| Compound | Symmetry | Theory | Remark | Result | measured |
|---|---|---|---|---|---|
| RuLaSiH | P4/nmm, no. 129 | r²SCAN | - | V/N 17.1 Å³/atom | - |
| K-Hg-Bi compound KHgBi | P3m1, no. 156 | r²SCAN+rVV10 | - | ΔH_f -0.34 eV/atom | - |
| Sr3Hf3O6(BO3)2 | P-62m | r²SCAN | without LO-TO splitting | top zone-centre optical mode 1378 cm⁻¹ | - |
| Na-Au compound Na3Au | P63/mcm, no. 193 | r²SCAN, from the optical spectrum | - | Drude plasma energy ħω_p 5.49 eV | - |
| cesium cadmium hydride Cs2CdH4 | I-4m2, no. 119 | r²SCAN+rVV10 | - | density 3.71 g/cm³; cohesive energy (E_coh) 1.91 eV/atom | - |
| Sr2ICl3 | Pn-3m, no. 224 | r²SCAN+rVV10 | - | lowest optical phonon frequency -37 cm⁻¹; highest phonon frequency 205 cm⁻¹ | - |
| potassium copper phosphide K3Cu3P2 | Cmcm, no. 63 | r²SCAN+rVV10 | - | density 3.34 g/cm³; decomposition energy ΔE_d (compound minus competing phases) 30 meV atom⁻¹; cohesive energy (E_coh) 3.15 eV/atom | - |
| Cs-Ba-Au compound CsBaAu4 | P6/mmm, no. 191 | r²SCAN | - | total magnetic moment per atom 0.00 μB/atom | - |
| Mo3Ru | Pm-3n | r²SCAN | - | ΔH_f 0.06 eV/atom | - |
| Te5I2 | R-3m, no. 166 | vdW-DF-cx | - | total magnetic moment per atom 0.00 μB/atom | - |
| Zn3Se2Br2 | P-4m2 | r²SCAN+rVV10 | - | calculated E_g (freestanding monolayer) 2.80 eV | - |
| SrPtAs2 | Cmcm | r²SCAN+rVV10 | - | total magnetic moment per atom 0.00 μB/atom | - |
| TaRbB2O6 | Pmn21, no. 31 | r²SCAN | - | total magnetic moment per atom 0.00 μB/atom | - |
| calcium gallium iodide Ca2Ga2I | P63/mmc, no. 194 | r²SCAN+rVV10 | - | density 4.30 g/cm³; decomposition energy ΔE_d (compound minus competing phases) -34 meV atom⁻¹; cohesive energy (E_coh) 3.38 eV/atom; total DOS at the Fermi energy 0.23 per eV per atom | - |
| Sn2CuTl3Se3S3 | P63, no. 173 | r²SCAN | - | ΔH_f -0.42 eV/atom | - |
| tetradymite (Bi2Te2S) | R-3m, no. 166 | r²SCAN+D4 | - | calculated lowest direct bandgap 0.68 eV | band gap = 0.22 eV (polycrystal, from the Seebeck coefficient against temperature) |